DFT results

When Sb substituting for Ge in Li2CaGeSO3 (space group Cm) (1 in 4) is calculated with HSE06@PBE, the theoretical widest gap near the Fermi level is 1.963 eV, the theoretical gap between filled and empty levels is 1.149 eV, the net spin moment of the cell is 1 μB and the largest spin moment on one atom is 0.174 μB.

We ran DFT-PBEsol on mercury on the aluminum site in ordered Al₀.₅In₀.₅GaO₃ (space group R3, rhombohedral) (1-in-4 replacement) and found that its theoretical widest gap near the Fermi level is 1.508 eV and its theoretical gap between filled and empty levels is 0.000 eV.

When Ba2ZrSnO6 (space group P4/mmm) is calculated with AM05, the theoretical widest gap near the Fermi level is 2.050 eV and the theoretical gap between filled and empty levels is 2.050 eV. Experiment gives BaZr0.5Sn0.5O3 (alloy, Pm-3m) a band gap of 4.2 eV (UV-vis diffuse reflectance at room temperature).

We ran HSE06@PBE on neutral selenium on the sulfur site (next to 3 Mg and 1 Zn) in ordered Mg₀.₅Zn₀.₅S₀.₇₅Se₀.₂₅ (space group P3m1, trigonal) (32-atom simulation cell) and found that its theoretical widest gap near the Fermi level is 3.055 eV and its theoretical gap between filled and empty levels is 3.055 eV.